Task: estimate the rVV10 result for Al$_2$Gd (Fd-3m).
Answer: G (polycrystalline average) 62.4 GPa, tensile modulus (isotropic) 148 GPa, Poisson's ratio (polycrystalline average) 0.185, C11 167 GPa, C12 33.9 GPa and C13 33.9 GPa
In the lab, it shows a C11 of 161 GPa and a C12 of 34.92 GPa (4 K, measured elastic constants).

Task: estimate the HSE06+D3 result for SnZnCu$_2$S$_4$ (I-4).
Answer: ΔE$_f$ -0.6 eV/atom
In experiments on SnZnCu2S4 (I-4), the formation enthalpy is -468 kJ/mol (at 298 K, by reaction calorimetry from simple sulphides).

Q: What does B3LYP give for CuAu-I-type PtMn?
A: The ΔE$_f$ is -0.9 eV/atom.

Task: estimate the HSEsol result for InPS$_4$ (I-4).
Answer: calculated band-gap energy 3.5 eV
In the lab, InPS4 (I-4) shows a band gap of 3.44 eV.

Q: What does optB86b-vdW give for ZnO?
A: The bulk modulus B is 138 GPa.
In the lab, it shows a bulk modulus of 142.4 GPa (wurtzite).

Q: What does HSE06, corrected for spin-orbit coupling give for NaCl-type BaTe?
A: The ΔE$_f$ is -2.0 eV/atom.
Experiment gives it a formation enthalpy of -266 kJ/mol, or -1.38 eV/atom (NaCl type (B1), 298 K).

Task: estimate the optB88-vdW result for V$_3$LiO$_8$ (P2$_1$/m).
Answer: cell parameter a 6.658 Å, b 3.564 Å, c-axis lattice parameter 11.793 Å and β angle 104.39 degrees

Q: What does r2SCANh give for TlCuSe2 (I-42d)?
A: The cell parameter a is 5.864 Å and the c-axis lattice parameter is 11.842 Å.
In experiments on it, a = 5.844, c = 11.65 Å (chalcopyrite, 298 K, low-temperature form).

Task: estimate the PBE0 result for stibiocolumbite (NbSbO$_4$).
Answer: ΔE$_f$ -2.2 eV/atom

Task: estimate the rVV10 result for PdGa (P213).
Answer: longitudinal sound velocity 4.37 km s⁻¹, speed of sound (shear) 2.20 km s⁻¹ and θ$_D$ 294 K

Q: What does revTPSS give for IrZr (Pm-3m)?
A: The cell parameter a is 3.274 Å.
Experimentally, it has a = 3.318 Å (B2).

Task: estimate the evGW0 result for AlCaSiN$_3$ (Cc) (with r2SCAN cell and atomic positions).
Answer: calculated smallest direct gap 5.94 eV
Experiment gives AlCaSiN3 (orthorhombic, Cmc21) a band gap of 4.91 eV.

Q: What does revPBE+D3 give for Ba$_3$P$_3$O$_{10}$Cl (Pca2$_1$)?
A: The cell parameter a is 14.264 Å, the b is 5.623 Å and the c-axis lattice parameter is 14.257 Å.
Experimentally, it has a = 14.277, b = 5.597, c = 14.159 Å (293 K, diffraction, on the paper's own axes).

Q: What does BEEF-vdW give for cubic BaZrO3 (Pm-3m)?
A: The calculated band-gap energy is 3.2 eV.
Measurements on it find a band gap of 5.0 eV (perovskite, powder, optical spectroscopy).

Task: estimate the DFT-r2SCAN result for alpha-GeS.
Answer: ΔE$_f$ -0.3 eV/atom
As measured, it has a formation enthalpy of -69 kJ/mol (298 K).

Q: What does revPBE+D3 give for GdCd$_4$O$_{10}$B$_3$ (Cm)?
A: The ΔE$_f$ is -2.0 eV/atom.